| Crystal | Symmetry | System | Method | Remark | Result | measured |
|---|---|---|---|---|---|---|
| ordered Sr0.5Ca0.5LaPd2As2 | C2/m, #12 | - | r²SCAN | - | calculated energy gap 0.00 eV | - |
| AgCaScF6 | P3 | - | HSE | without LO-TO splitting | ω_max(Γ) 431 1/cm | - |
| SnSi3Ge3C | Cm | - | GGA-PBEsol | - | B_0 87 GPa | - |
| Ga2AlP3 | P3m1, #156 | biaxially strained by -1% in the (0001) plane | PBEsol on HSE06 bands with spin–orbit coupling | - | μ_n (directional avg., T = 300 K) 333.4 cm²/(V s); average electron mobility μ_e parallel to the strain plane at room temperature 296.4 cm²/(V s); cross-plane electron mobility (normal to the strained plane, 300 K) 407.4 cm²/(V s); μ_h (300 K, directional average) 249.3 cm²/(V s); μ_h (strain-plane average, 300 K) 326.5 cm²/(V s); hole mobility μ_⊥ at room temperature (perpendicular to the strain plane) 95.01 cm²/(V s) | - |
| Al3GaSiO8 | Cm, #8 | - | GGA-PBEsol | - | effective mass of electrons 0.37 m_0 | - |
| LaAuO3 | P21/m, #11 | - | GGA-PBEsol | - | calculated energy gap 1.68 eV | - |
| MoNbAl2 | P4/mmm, #123 | - | DFT-LDA | - | mean atomic volume 15.3 Å^3/atom | - |
| ZnGeIn4O8 | R3m | - | GGA-PBEsol | doubtful: the gap is so narrow that the bands may be crossed or inverted | calculated direct gap E_g,dir 0.693 eV | - |
| Na6OTe2 | P-3m1, #164 | - | GGA-PBEsol | - | static dielectric constant κ 12.5 | - |
| magnesia | Fm-3m, #225 | - | DSH | - | calculated energy gap 8.46 eV | band gap = 7.83 eV (rock salt) |
| ordered Cd0.5Zn0.5SiSb0.5P1.5 | P1, #1 | - | HSE | - | calculated density 4.217 g/cm^3; nearest-neighbor distance averaged over all atoms 2.348 angstrom; lattice parameter a 5.670 angstrom; length of lattice vector b 5.753 angstrom; c-axis length 6.685 angstrom; average distance between P and its 4 nearest neighbours 2.386 angstrom | - |
| Li2HgS2 | I4/mmm | - | PET-OMat-S (machine-learned potential) | - | mean atomic volume 20.8 Å^3/atom | - |
| SrAgBi | P-6m2, #187 | - | GGA-PBEsol | - | mean atomic volume 30.0 Å^3/atom | SrAgBi (P63/mmc): volume = 29.10 Å³/atom (diffraction) |
| In4Al3PAs6 | R3m | - | GGA-PBEsol | - | calculated energy gap 0.39 eV | - |
| Li3PSe3S | Cm | - | PET-MAD-S 1.6 (machine-learned potential) | - | mean atomic volume 22.0 Å^3/atom | - |
| ordered CdBeS0.5Te1.5 | P3m1, #156 | - | HSE | - | E_f -0.42 eV atom⁻¹ | - |
| Mg3Cu4S5Se2 | R3m, #160 | - | MACE-MPA-0 (machine-learned potential) | - | E_f -0.57 eV atom⁻¹ | - |
| La3SnP4 | Pm-3m, #221 | - | PET-OMAD-S (machine-learned potential) | - | B_0 74 GPa | - |
| zinc metastannate | Amm2, #38 | - | GGA-PBEsol | - | mean atomic volume 16.6 Å^3/atom | - |
| TaW2MoP4 | P-6m2, #187 | - | mBEEF | - | electronic DOS in a window of about ±0.2 eV centered on the Fermi energy 0.389 states/eV per atom | - |
| Lu2AuCuGe2 | P3m1, #156 | - | GGA-PBEsol | - | calculated density 11.38 g/cm^3; nearest-neighbor distance averaged over all atoms 2.650 angstrom; lattice parameter a 4.297 angstrom; c-axis length 6.898 angstrom; mean distance d_avg of the 14 nearest atoms from the Lu site 3.092 angstrom | - |
| Zr6Si2P | P-62m, #189 | - | GGA-PBEsol | - | elastic constant C33 212.6 GPa; elastic constant C44 93.07 GPa; Poisson's ratio from the Hill-averaged bulk and shear moduli 0.259; polycrystalline P-wave velocity 6.351 km/s; polycrystalline transverse sound velocity 3.620 km/s; Debye temperature from elastic constants 450.2 K | - |
| Li3Sb | Fm-3m | - | PET-OMat-S+D3(BJ) (machine-learned potential) | - | mean atomic volume 16.0 Å^3/atom | volume = 17.64 Å³/atom (diffraction) |
| Ba2Sr3Pd | Immm, #71 | - | GGA-PBEsol | - | B_0 14 GPa | - |
| ordered RbNaSe0.5Te0.5 | P4mm, #99 | same cell size and shape as K2Na2SeTe | HSE | - | calculated direct gap E_g,dir 2.955 eV | - |
| β-Sn | I41/amd | - | HSE12s | without LO-TO splitting | ω_max(Γ) 127 1/cm | highest zone-centre phonon = 132.5 cm⁻¹ (β-Sn, Γ5 mode, neutron scattering) |
| B5P2As2Sb | R3m, #160 | - | MACE-MPA-0 (machine-learned potential) | - | mean atomic volume 13.9 Å^3/atom | - |
| YZn3Ru2 | Cmmm, #65 | - | DFT-LDA | doubtful: it includes the strain energy of another functional's geometry | E_f -0.19 eV atom⁻¹ | - |
| ordered WGe0.5Si1.5 | Cm, #8 | - | MACE-MPA-0 (machine-learned potential) | without LO-TO splitting | ω_max(Γ) 381 1/cm | - |
| TaPd | P4/nmm | - | r²SCAN | - | mean atomic volume 16.4 Å^3/atom | - |
| TiMo2Si2C5 | R3m | -1% biaxial strain in the (0001) plane | PET-OMAD-S (machine-learned potential) | - | mean atomic volume 11.5 Å^3/atom | - |
| ScBiSb2Se2Te4 | Pm | +1% biaxial strain in the (010) plane | rVV10 | - | E_strain 1.198 meV atom⁻¹; average in-plane stress (σ_xx + σ_yy)/2 (tensile > 0) 0.585 GPa | - |